Calculations on Hf2ZrSe5Te (Cm, monoclinic) with PBE+D3(BJ) yield a V/N of 25.1 Å³/atom.
With DFT-r2SCAN, we obtain for fluorite-type nickel disilicide (+1.5% biaxial strain in the (111) plane) a V/N of 13.3 Å³/atom. In the lab, unstrained NiSi2 (Fm-3m) shows a volume of 13.17 Å³/atom (diffraction).
With DFT-PBE, we obtain for face-centered tetragonal indium (at 3 GPa) a V/N of 25.7 Å³/atom. In the lab, In (I4/mmm) at ambient pressure shows a volume of 26.02 Å³/atom (diffraction).
Calculations on Ga2NP (Pmc21) with DFT-PBE yield a V/N of 15.9 Å³/atom.
Calculations on ordered Mg0.25Cd0.5Zn0.25O (Pm, monoclinic) (+2.4% biaxial strain in the (001) plane) with DFT-PBEsol yield a V/N of 14.0 Å³/atom.
Calculations on the Fe-Co-Ni compound Fe2CoNi2 (R-3m, rhombohedral) (-0.75% biaxial strain in the (0001) plane) with MACE-MPA-0 (machine-learned potential) yield a V/N of 11.3 Å³/atom.
With PET-OMat-S (machine-learned potential), we obtain for pyrite-type ruthenium ditelluride (+2% biaxial strain in the (001) plane) a V/N of 23.1 Å³/atom. Experimentally, unstrained RuTe2 (Pa-3) has a volume of 21.75 Å³/atom (diffraction).
With DFT-PBEsol, we obtain for NaLaHf2O6 (sodium lanthanum hafnium oxide) (Pmm2, orthorhombic) a V/N of 13.5 Å³/atom.
Calculations on the Zn-Cd-Al compound ZnCdAl (P4mm, tetragonal) with DFT-PBEsol yield a V/N of 18.2 Å³/atom.
With CHGNet 0.3.0 (machine-learned potential), we obtain for rutile VO2 (P42/mnm) (at 3 GPa) a V/N of 10.1 Å³/atom. When VO2 (P42/mnm) at ambient pressure is measured, the volume is 9.77 Å³/atom (diffraction).
With PET-OMAD-S+D3(BJ) (machine-learned potential), we obtain for γ-indium monoselenide (at 3 GPa) a V/N of 25.5 Å³/atom.
With PET-OMat-S (machine-learned potential), we obtain for cubic BTO (Pm-3m, cubic) (+1% biaxial strain in the (001) plane) a V/N of 13.3 Å³/atom. When unstrained BaTiO3 (Pm-3m) is measured, the volume is 13.61 Å³/atom (diffraction).